* Li6TeO6 (space group R-3): HSE06@PBE calculated energy gap 4.92 eV
* NiPS3 (space group C2/m), +3% [100] uniaxial strain: DFT-LDA (remark: not the ground state) magnetization M 0.00 Bohr magnetons per atom
* NiRu (space group R-3m): optB88-vdW average DOS within approximately ±0.2 eV of the Fermi level 1.423 states/eV per atom, Fermi velocity averaged over the Fermi surface 3.525 10⁵ m/s
* wurtzite GaSb (space group P63mc): MACE-MPA-0+D3(BJ) (machine-learned potential) modulus of rigidity (Hill average) 26.97 GPa, E_Hill 69.67 GPa, elastic constant C11 92.03 GPa, elastic constant C12 41.54 GPa, elastic constant C13 29.34 GPa, elastic constant C33 117.5 GPa [lab value: GaSb (cubic, F-43m): Young's modulus 76 GPa (298 K); GaSb (phase not stated): shear modulus 34.2 GPa (isotropic average)]
* MnS2 (space group Pa-3), uniaxial strain ∥ [111]: -2.25%, transverse dimensions constant: MACE-MPA-0 (machine-learned potential) E_strained − E_unstrained 6.272 meV per atom, tension-positive uniaxial stress -6.743 GPa
* Mg3CdTe4 (space group P-43m): DFT (PBEsol) Voigt-Reuss-Hill Poisson ratio ν_VRH 0.354, speed of sound (longitudinal, polycrystalline) 3.538 km s⁻¹, vt (polycrystal) 1.680 km s⁻¹, Debye temperature (elastic) 174.6 K
* PbFBr (space group P4/nmm): DFT (PBEsol) ρ_calc 7.826 g cm⁻³, average nearest-neighbor distance ⟨dNN⟩ 2.749 Å, a-axis length 4.146 Å, unit cell dimension c 7.558 Å, Br-site bond length averaged over the 13 nearest neighbours 3.410 Å [lab value: a = 4.18, c = 7.59 Å]
* Sr2H2ClBr (space group P4mm): SevenNet-l3i5 (machine-learned potential) lowest optical phonon frequency at Γ (imaginary shown as negative) 80.62 cm^-1
* CrBr2 (space group P-1): vdW-DF-cx+U magnetization M 0.00 Bohr magnetons per atom
* cubic CsGeBr3: rev-vdW-DF2 (remark: without LO-TO splitting) ω_max(Γ) 80 cm^-1 [lab value: CsGeBr3 (R3m): highest zone-centre phonon 160 cm⁻¹ (powder, unpolarised Raman)]
* rutile-type SiO2: DFT (PBE) calculated direct gap Eg,dir 5.013 eV [lab value: optical gap 8.75 eV (single crystal, 290 K, optical absorption threshold)]
* Zn2CdMgO4 (space group Pm): DFT-LDA directional harmonic mean hole mass ⟨1/mh*⟩⁻¹ 0.539 m_0
* Ni2La (space group P6/mmm), using the LaAg2 cell parameters: DFT (PBEsol) (remark: without LO-TO splitting) ω_max(Γ) 121 cm^-1
* PtCo3SiGe3 (space group Pm): DFT-LDA mean atomic volume 13.1 Å³ per atom
* SnSiO4 (space group P21/c): GLLB-SC directional harmonic mean hole mass ⟨1/mh*⟩⁻¹ 1.418 m_0
* HgSe (space group P3221): DFT (PBE) lowest optical phonon frequency at Γ (imaginary shown as negative) 27.20 cm^-1
* V2BiYO8 (space group I-4m2), (110) in-plane biaxial strain of +1.5%: CHGNet 0.3.0 (machine-learned potential) mean atomic volume 14.5 Å³ per atom
* As2Te3, two-dimensional structure, uniaxial Δa/a0 = +1.5% at fixed transverse dimensions, with a the shortest lattice vector: DFT (PBE) electron affinity 4.12 eV
* MoWS2Se2, two-dimensional structure: r2SCAN meta-GGA ionisation energy 5.65 eV
* 3C-SiC (space group F-43m), +1% biaxial strain in the (001) plane: MS2 E_strained − E_unstrained 2.701 meV per atom, mean in-plane normal stress in the tension-positive convention 4.422 GPa
* SnHfW2Se8 (space group C2/m): DFT (PBE) average DOS within approximately ±0.4 eV of the Fermi level 0.479 states/eV per atom
* Nb2HfPb3O9 (space group Cmmm), (100) in-plane biaxial strain of +2%: PET-MAD-S 1.6 (machine-learned potential) mean atomic volume 13.9 Å³ per atom
* Ga3InP4 (space group R3m), (0001) in-plane biaxial strain of -1.5%: DFT (PBEsol) perpendicular strain ε⊥ along the (0001) normal 0.752 %
* NbTaC (space group P3m1): revTPSS average DOS within approximately ±0.2 eV of the Fermi level 0.283 states/eV per atom, Fermi velocity averaged over the Fermi surface 3.480 10⁵ m/s